{"compound": "calcium difluoride", "space_group": "Fm3̄m", "experiment": "volume = 13.59 Å³/atom (diffraction)", "method": "PET-OMat-S (machine-learned potential)", "volume [Å³/atom]": 14}
{"compound": "HgZnS2", "space_group": "R3m", "system": "at 4 GPa", "method": "DFT-LDA", "volume [Å³/atom]": 20}
{"compound": "GeSb₂Se₂Te₂", "space_group": "Imm2", "method": "PET-OMat-S (machine-learned potential)", "volume [Å³/atom]": 31}
{"compound": "hafnium(III) nitride", "space_group": "P6₃/mmc", "experiment": "HfN (Fm-3m): volume = 11.53 Å³/atom (diffraction)", "method": "GGA-PBEsol", "remark": "doubtful", "volume [Å³/atom]": 11}
{"compound": "BaCaSn₂O₆", "space_group": "Pm", "method": "DFT-LDA", "volume [Å³/atom]": 13}
{"compound": "CsK₂", "space_group": "P6₃/mmc", "system": "ε_biax = -2% in the (0001) plane", "method": "MACE-MPA-0 (machine-learned potential)", "volume [Å³/atom]": 85}
{"compound": "carborundum", "space_group": "P6̄m2", "experiment": "SiC (51-layer polytype, R3m): volume = 10.34 Å³/atom (diffraction)", "method": "SevenNet-0 (machine-learned potential)", "volume [Å³/atom]": 8}
{"compound": "V2RuFe", "space_group": "P4/mmm", "method": "MACE-MPA-0 (machine-learned potential)", "volume [Å³/atom]": 13}
{"compound": "TiNiGe", "space_group": "Pnma", "system": "at 3 GPa", "method": "DFT-LDA", "volume [Å³/atom]": 13}
{"compound": "Ag₂NiSn", "space_group": "Pm", "system": "ε_biax = +2.25% in the (001) plane", "method": "GGA-PBEsol", "volume [Å³/atom]": 17}
{"compound": "ZrGeO4", "space_group": "I41/a", "experiment": "volume = 10.41 Å³/atom (diffraction)", "method": "GGA-PBE", "volume [Å³/atom]": 11}
{"compound": "SiGe₃O₈", "space_group": "Pmmm", "method": "SevenNet-l3i5 (machine-learned potential)", "volume [Å³/atom]": 9}
{"compound": "Ru₈CuAl₇", "space_group": "I4/mmm", "system": "ε_biax = +0.5% in the (001) plane", "method": "GGA-PBEsol", "volume [Å³/atom]": 13}
{"compound": "defect chalcopyrite zinc selenogallate", "space_group": "I4̄", "method": "DFT-LDA", "volume [Å³/atom]": 23}
{"compound": "Al₃InP₄", "space_group": "P4̄3m", "system": "ε_biax = -0.5% in the (001) plane", "method": "SevenNet-l3i5 (machine-learned potential)", "volume [Å³/atom]": 22}
{"compound": "IrCoAl₂", "space_group": "I4/mmm", "method": "revPBE", "volume [Å³/atom]": 13}